Computed values

At the DFT-PBE level, a (100)-oriented surface of PdPtSi2 (space group #31) (7.1 Å film) shows a work function of 4.68 eV.
At the DFT-PBEsol level, Mg substituting for Cd in Zn3CdSe4 (space group P-43m) (1 in 4) (remark: doubtful: it includes the strain energy of another functional's geometry) shows a substitution energy of -1.19 eV.
According to DFT (r2SCAN), Cu3LiNa2Cl6 (space group #157) (remark: doubtful) has a hole mass (harmonic mean over directions) of 1.631 m_e.
According to DFT (r2SCAN), a (101)-oriented surface of Tl2Au (space group #140) (11.1 Å film) has a density of states within about 0.2 eV of the Fermi level of 0.349 states/eV per atom.
At the vdW-DF level, antimony substituting for sulfur in orthorhombic FeS2 (1 in 16) shows a net spin moment of the cell of 0.998 μB and a largest spin moment on one atom of 0.260 μB.
At the DFT-PBEsol level, a (010)-oriented surface of NiCoRu (space group #11) (6.4 Å film) shows a calculated band gap of 0.00 eV.
According to SevenNet-0 (machine-learned potential), a (110)-oriented surface of YGdN2 (space group #123) (9.8 Å film) has a surface energy of 0.80 J/m².
According to DFT-PBE, a neutral Zr-on-Hf antisite in Zr2HfSiO8 (space group Cmmm) (48-atom cell, from the pure elements) (remark: doubtful) has a defect formation energy of 0.15 eV.
At the DFT-PBE level, a (100)-oriented surface of CoZrH3 (space group #63) (3.5 Å film) (remark: doubtful: it includes the strain energy of another functional's geometry) shows a surface energy of 1.53 J/m².
According to DFT-PBE, C substituting for P in InP (space group I-4m2) (under -1.5% of biaxial strain in the (001) plane, 1 in 16) (remark: doubtful) has a substitution energy of 3.10 eV.
At the r2SCAN+rVV10 level, chromium substituting for vanadium in VWS3Se (space group #156) (1 in 4) (remark: doubtful: it includes the strain energy of another functional's geometry) shows a substitution energy of 1.18 eV.
According to DFT-PBEsol, a sheet of Mo2SSe3 (space group Pmn21) (1 layer) (remark: doubtful) has an electron affinity of 4.09 eV.
According to PBEsol+D3(BJ), MgO has a calculated widest gap near the Fermi level of 4.959 eV and a calculated gap between filled and empty levels of 4.959 eV. As measured, it has a band gap of 7.8 eV.
At the DFT-PBEsol level, antimony substituting for tin in SnRuBa2O6 (space group #123) (1 in 4) (remark: doubtful) shows a net spin moment of the cell of 2.785 μB and a largest spin moment on one atom of 0.383 μB.
According to PBE0@PBE, the (11-20) surface of CuPt-ordered InAlP2 (space group R3m) (4.0 Å film) has an electron affinity of 3.10 eV.
At the PET-OMat-S (machine-learned potential) level, a neutral vacant nickel site in Heusler ZnNi2Ge (32-atom cell, from the pure elements) shows a defect formation energy of 0.23 eV.